- Rh₄Co [C2/m], (001) slab, film thickness 16.8 Å: DFT (r2SCAN) γ_surf 2.39 J m⁻²
- TiAgIn [C2/m]: PET-OMat-S (machine-learned potential) K0 86 GPa
- α-neptunium, (001) slab, film thickness 8.3 Å: DFT (PBEsol) γ_surf 2.78 J m⁻²
- ordered Cd₀.₂Zn₀.₈S₀.₂Se₀.₈ [I4̄m2], (100) slab, film thickness 6.0 Å: DFT (PBEsol) CBM depth below vacuum 3.84 eV
- cubic palladium diselenide, As-on-Pd substitution, substitution level 1/8: r²SCAN+SOC (remark: doubtful: it includes the strain energy of another functional's geometry) substitutional energy 1.48 eV
- NaAcTe₂ [R3̄m], neutral Ac self-interstitial, relative to the pure elements, supercell of 28 atoms: MACE-MPA-0 (machine-learned potential) (remark: doubtful: a label or description may not fit the structure that was computed) formation energy E_f 0.51 eV
- VMo [Fd3̄m], neutral vanadium vacancy, periodic cell with 32 atoms: DFT (PBEsol) near-Fermi-level density of states (DOS, window half-width ≈ 0.4 eV) 0.915 states/eV per atom
- tin sesquiselenide [R3̄c], (0001) slab, film thickness 13.0 Å: DFT (PBEsol) work function Φ 4.71 eV
- CrAl [Fd3̄m], neutral Cr on the Al site, periodic cell with 32 atoms: DFT (PBEsol) (remark: doubtful) cell spin magnetic moment 3 Bohr magnetons, largest local magnetic moment (spin contribution) 1.904 Bohr magnetons
- RhCo₂ [Fd3̄m], neutral Co vacancy, periodic cell with 24 atoms: DFT (PBEsol) mean outward displacement of first-shell atoms from the defect site -0.125 Å, maximum displacement of a host atom from its unrelaxed position 0.139 Å
- LaRu₂SiAs [I4mm], neutral Si vacancy, periodic cell with 25 atoms: DFT (PBEsol) near-Fermi-level density of states (DOS, window half-width ≈ 0.4 eV) 0.632 states/eV per atom
- vanadium(III) oxyfluoride [P4₁2₁2], (001) slab, film thickness 12.1 Å: hybrid DFT (HSE06) largest local magnetic moment (spin contribution) 1.652 Bohr magnetons
- ordered TiPtS₁.₅Se₂.₅ [Pm], P-on-S substitution (site 3 of 3), substitution level 1/6: GFN1-xTB (tight binding) near-Fermi-level density of states (DOS, window half-width ≈ 0.4 eV) 1.126 states/eV per atom
- wurtz-stannite Ag₂CdSiS₄, O-on-S substitution (site 1 of 3), substitution level 1/16: MACE-MPA-0+D3(BJ) (machine-learned potential) substitutional energy -1.49 eV
- Cs2NbOCl5 [I4mm], neutral Cl vacancy (site 2 of 2), 36-atom cell: hybrid DFT (HSE06) calculated largest energy gap near the Fermi level 2.938 eV, cell spin magnetic moment 1 Bohr magnetons, largest local magnetic moment (spin contribution) 0.389 Bohr magnetons
- orthorhombic LuFeO3 [Pnma], (100) surface, 5.5 Å film: HSE12s (remark: doubtful: it includes the strain energy of another functional's geometry) γ_surf 1.38 J m⁻²
- MoIrSi [Pnma], neutral Ir vacancy, 24-atom cell: DFT (r2SCAN) near-Fermi-level density of states (DOS, window half-width ≈ 0.4 eV) 0.658 states/eV per atom
- Al₂VO₅ [Cmcm], (001) slab, film thickness 14.3 Å: r²SCAN+D3(BJ)-ATM (remark: doubtful: it includes the strain energy of another functional's geometry) γ_surf 1.18 J m⁻²
- magnesium orthostannate [Pbam]: r²SCAN+D3(BJ)-ATM ΔHf -2.51 eV per atom
- BaMn₂C₂ [I4/mmm]: DFT-LDA near-Fermi-level density of states (DOS, window half-width ≈ 0.2 eV) 0.810 states/eV per atom, spin polarization ratio near the Fermi energy -1.24 %, largest local magnetic moment (spin contribution) 0.783 Bohr magnetons
- Bi₂InS₄I [C2/m], Cl-on-S substitution (next to 1 Bi and 2 In), substitution level 1/24: hybrid DFT (HSE06) (remark: doubtful: it includes the strain energy of another functional's geometry) substitutional energy 0.41 eV
- Ba6Hf3ZrO14 [Amm2]: hybrid DFT (HSE06) calculated band-gap energy 4.98 eV
- Y₉In₃N₂ [P3̄m1], Fe-on-In substitution (site 2 of 2), substitution level 1/6: r²SCAN+rVV10 substitutional energy 2.56 eV
- TiTa₄W₅ [P4/mmm], (110) slab, film thickness 4.5 Å: hybrid DFT (HSE06) (remark: doubtful) near-Fermi-level density of states (DOS, window half-width ≈ 0.2 eV) 1.068 states/eV per atom
- ScTi₃Fe₈ [R3m], Mo-on-Fe substitution (site 1 of 4), substitution level 1/24: DFT (r2SCAN) (remark: doubtful) near-Fermi-level density of states (DOS, window half-width ≈ 0.4 eV) 0.600 states/eV per atom, spin polarization ratio near the Fermi energy -5.88 %, cell spin magnetic moment 38.86 Bohr magnetons, largest local magnetic moment (spin contribution) 2.588 Bohr magnetons
- In5AlAs3Sb3 [P3m1], neutral As vacancy (site 2 of 3), 36-atom cell: DFT (r2SCAN) mean outward displacement of first-shell atoms from the defect site -0.379 Å, maximum displacement of a host atom from its unrelaxed position 1.017 Å
- Ta₂Sn₄Pt₂PSe₁₅ [P3m1], far configuration: DFT-LDA near-Fermi-level density of states (DOS, window half-width ≈ 0.4 eV) 0.328 states/eV per atom
- CsErS2 [R-3m]: DFT (PBEsol) lattice parameter a 4.039 Å, unit-cell parameter c 23.54 Å, crystallographic density Dx 5.457 g/cc, mean nearest-neighbour distance 2.901 Å, minimum interatomic distance 2.726 Å; vs observed: a = 4.039, c = 24.017 Å
- Mg₂InBi [Pmmn], (100) slab, film thickness 8.0 Å: hybrid DFT (HSE06) (remark: doubtful) near-Fermi-level density of states (DOS, window half-width ≈ 0.2 eV) 0.352 states/eV per atom
- TiMoAl₂ [Imm2], (010) slab, film thickness 12.6 Å: DFT-LDA (remark: doubtful: it includes the strain energy of another functional's geometry) γ_surf 2.08 J m⁻²
- TaMnGe [P6̄2m], (101̄0) slab, film thickness 11.1 Å: MACE-MPA-0 (machine-learned potential) γ_surf 2.01 J m⁻²
- Co3Cu, (11-20) film, about 7 Å thick ({110} on the underlying cubic axes), with Pt for the outermost Cu: BEEF-vdW near-Fermi-level density of states (DOS, window half-width ≈ 0.2 eV) 1.017 states/eV per atom, spin polarization ratio near the Fermi energy -74.56 %, largest local magnetic moment (spin contribution) 1.855 Bohr magnetons